hexagonal MoNbS2Se2 (space group P-6m2)
functional: PBE+D3(BJ)
electronic DOS g(EF): 0.498 states/eV per atom

gallium monoselenide, two-dimensional (2D) nanosheet, +2.25% in-plane biaxial strain
functional: PBEsol
calculated bandgap energy: 1.59 eV

hcp copper (space group P63/mmc), biaxially strained by +1% in the (11-20) plane
functional: PBEsol
remark: without LO-TO splitting
maximum zone-center phonon frequency (no LO-TO splitting): 252 1/cm

tetragonal Sr2MnTeO6 (space group I4/m)
functional: r2SCAN
remark: not the ground state
largest atomic spin magnetic moment: 4.053 Bohr magnetons

orthorhombic WMo6 (space group Fmmm), (010)-plane biaxial strain: -3%, cell clamped out of plane
functional: EAM (force field)
elastic strain energy: 60.56 meV per atom
average in-plane stress (σxx + σyy)/2 (tensile > 0): -22.10 GPa

monoclinic ordered WSe1.75S0.25 (space group Cm)
functional: GFN1-xTB (tight binding)
average volume per atom: 18.6 Å³ per atom

rocksalt cadmium monoxide
functional: LDA
N(E) within ~0.2 eV of EF: 0.041 states/eV per atom

monoclinic AgCrF4 (space group P2/c)
functional: PBE+U
unit-cell parameter a: 5.257 Å
unit-cell edge length b: 6.392 Å
c: 5.321 Å
interaxial angle β in the conventional cell: 91.60 degrees

beta-mercury(II) sulfide
functional: PET-OMat-S (machine-learned potential)
average volume per atom: 27.0 Å³ per atom
experiment: volume 25.05 Å³/atom (diffraction)

tetragonal TiAlAs2 (space group P-4m2)
functional: BLYP
remark: doubtful: it includes the strain energy of another functional's geometry
ΔEf: -0.50 eV per atom

orthorhombic InSbPAs (space group Pmm2)
functional: r2SCAN+D3(BJ)
remark: doubtful
N(E) within ~0.2 eV of EF: 0.232 states/eV per atom
average electron speed at the Fermi level: 6.254 10⁵ m/s

CoCuSi4 (space group R-3m), +4.5% biaxial strain in the (0001) plane
functional: BLYP
calculated bandgap energy: 0.00 eV